Simulation summary

orthorhombic Ti$_3$TaAl$_8$ [No. 44], neutral titanium vacancy (site 2 of 3), 24-atom cell, from the pure elements by PBEsol -> energy of formation 2.22 eV
trigonal CoZnTe$_2$ [No. 164] by PBEsol -> Debye temperature from elastic constants 244.9 K
FePd [R-3m] by SevenNet-0 (machine-learned potential) -> volume 13.8 A^3/atom
rhombohedral ordered CdSe$_{0.25}$Te$_{0.75}$(11-20) [No. 160], 11.5 Å film by bond-order (force field) -> surface formation energy 0.59 J m⁻²
diamond cubic Si [No. 227] by HSEsol -> theoretical bandgap energy 1.09 eV; vs lab value: band gap = 1.12 eV (cubic, 298 K)
orthorhombic RbThCuS$_3$ [No. 63], neutral hydrogen at an interstitial site, 36-atom cell by r2SCAN+D3(BJ) -> total magnetization of the cell 1 μ_B, max. atomic spin moment m$_s$ 0.402 μ_B
Ti2CrN3 [Immm], (010) surface, 4.2 Å film by PBE -> net magnetic moment μ 0.43 μ_B/atom
monoclinic MgZn$_5$O$_6$ [No. 8], neutral zinc vacancy (site 4 of 5), 24-atom cell, from the pure elements by PBE -> energy of formation 5.43 eV
trigonal AlBN$_2$ [No. 156] by r2SCAN -> a 2.841 Å, c-axis length 18.67 Å
orthorhombic Sn$_3$Se$_2$Te(100) [No. 71], 8.7 Å film by LDA -> ionisation energy 4.61 eV
In2GaAlN4 [Pm] by PET-OMAD-S (machine-learned potential) -> volume 13.0 A^3/atom
monoclinic BiNbO$_4$(010) [No. 13], 11.5 Å film by PBE -> theoretical E$_g$ (direct) 2.582 eV; vs lab value: bulk BiNbO4 (P-1): band gap = 3.36 eV (powder, diffuse reflectance)